Be2 Ga2 Te5 in C2; HSE; calculated bandgap energy: 1.92 eV
tetragonal KN3; derived from r2SCAN and from the RPA on formation and cohesion (on PBE's orbitals); random-phase approximation (RPA) correction to the energy of formation: 0.18 eV atom⁻¹
B2 Ru1 Tb1 in Pnma; GGA-PBE; formation energy from the elements: -0.58 eV atom⁻¹
La3 Li1 Mn1 O8 Sr1 in Amm2; r2SCAN+U; crystal density: 6.30 g cm⁻³; formation energy ΔE_cp relative to the most competing phases: 5 meV/atom
C6 N6 Ni1 Pt1 in Fm-3m; r2SCAN+rVV10; B_0: 65 GPa
Ac1 Si2 Zn2 in I4/mmm; r2SCAN+rVV10; formation energy from the elements: -0.42 eV atom⁻¹
Mn3Co6Sn2As in Cmcm; r²SCAN; crystal density: 8.92 g cm⁻³; formation energy ΔE_cp relative to the most competing phases: 70 meV/atom; cohesive energy: 4.05 eV atom⁻¹; electronic density of states at the Fermi level N(E_F): 0.30 per eV per atom
Ag2ZnI4 in I-42m; HSEsol; formation energy from the elements: -0.52 eV atom⁻¹
Co1 Ga1 K2 O4 in C2; r2SCAN+U; formation energy from the elements: -1.76 eV atom⁻¹
F3 Tl1 V1 in P63/mmc; r2SCAN+rVV10; calculated minimum direct energy gap: 1.34 eV
Na3Tl4Pb in I-42d; r²SCAN; average volume per atom: 28.0 Å3/atom
Dy1 Mg1 Pb1 Rh1 in F-43m; r²SCAN; average volume per atom: 21.2 Å3/atom
Ba1 O3 Sb1 in C2/m; r²SCAN; crystal density: 6.56 g cm⁻³; formation energy ΔE_cp relative to the most competing phases: 62 meV/atom; cohesive energy: 4.83 eV atom⁻¹
Ba1 O3 Ti1 in I-43m; r²SCAN; average volume per atom: 13.0 Å3/atom; vs lab value: Ba1 O3 Ti1 (R3m): volume = 12.84 Å³/atom (diffraction)
Co2S3 in R3; r²SCAN; formation energy from the elements: -0.37 eV atom⁻¹; vs lab value: Co2S3 (phase not stated): formation enthalpy = -51 kcal/mol (298 K)
As2 Rb2 Sn1 in Ibam; HSE; calculated minimum direct energy gap: 1.75 eV; crystal density: 3.93 g cm⁻³; formation energy ΔE_cp relative to the most competing phases: -38 meV/atom